formula; symmetry; case; method; remark; computed bandgap energy [eV]; experimental value
orthorhombic GeSc2Se2Te2; Imm2; -; GW (G0W0 from PBE); doubtful: the step to a band edge, which was taken from another method's bands, may not hold here; 1.1; -
tetragonal CaCoNiAs2; I-4m2; (110)-plane biaxial strain: -2%; DFT-LDA; -; 0.0; -
hexagonal ZrVS4; P-6m2; (0001)-plane biaxial strain: +1%; DFT (PBE); -; 0.0; -
Ga5AlN6; P3m1; -0.5% uniaxial strain along [11-20]; PBE0@PBE; -; 4.1; -
Mn2P2O7; P21/c; +1.6% biaxial strain in the (001) plane; HSE06 hybrid DFT; not the ground state; 4.6; -
trigonal ordered AlP0.5Sb0.5; P3m1; -1.5% uniaxial deformation along [11-20]; GW (G0W0 from PBE); -; 1.0; -
orthorhombic RuIrCu6Al8; Cmmm; -0.5% uniaxial deformation along [100]; DFT (PBE); -; 0.0; -
InAl5N6; Cm; -0.5% uniaxial strain along [100]; DFT (PBEsol); -; 2.5; -
SiSn; P3m1; +2% biaxial strain in the (11-20) plane, other dimensions held; DFT (PBE); -; 0.0; -
thiospinel cobalt(II,III) sulfide; -; uniaxial strain ∥ [001]: +1.6%, transverse dimensions constant; RPBE; -; 0.0; -
cubic ordered MgTe0.75Se0.25; P-43m; -; HSE06 hybrid DFT; -; 2.9; -
molybdenum(IV) selenide; -; two-dimensional structure, uniaxial strain εyy = +1.2%, y in-plane and ⊥ shortest lattice vector; PW91; -; 1.4; -
cubic PbZrO3; Pm-3m; -; RPBE; -; 2.2; -
rhombohedral calcium titanium oxide; R3m; -; HSE06 hybrid DFT; -; 3.9; CaTiO3 (Pnma): band gap 3.4 eV (single crystal)
tetragonal zirconium oxide sulfide; -; -; GW (G0W0 from PBE); -; 1.5; -
cubic barium fluorohydride; F-43m; -; GW (G0W0 from PBE); -; 6.3; -